Calculated properties

When sodium titanium disulfide (space group #194) is calculated with r2SCAN, the modulus of rigidity is 37 GPa and the Young's modulus is 93 GPa.
When α-quartz silicon(IV) oxide is calculated with r2SCAN, the mean atomic volume is 12.6 Å3/atom. Experimentally, it has a volume of 12.56 Å³/atom (298 K, diffraction).